DFT results

| Crystal | Space group | Case | experiment | Theory | Remark | Result |
|---|---|---|---|---|---|---|
| Pt2NiIrAl6 | P3m1 | - | - | HSE06 | - | theoretical band gap 0.00 eV |
| trigonal Ga2Al2PAs3 | P3m1 | [0001] axis strained uniaxially by +1% | - | HSE06 | - | mean electron effective mass 0.32 m_e |
| tetragonal MgBi2O6 | P42/mnm | +1% isotropic strain within the (001) plane | MgBi2O6 (P42/mnm): optical gap 1.8 eV (at an unstated temperature, on a degenerate n-type polycrystal) | HSE06 | - | theoretical band gap 1.01 eV |
| tetragonal La10Ag8ZnAu | I4/mmm | - | - | SevenNet-0 (machine-learned potential) | without LO-TO splitting | highest zone-center phonon frequency 108 cm-1 |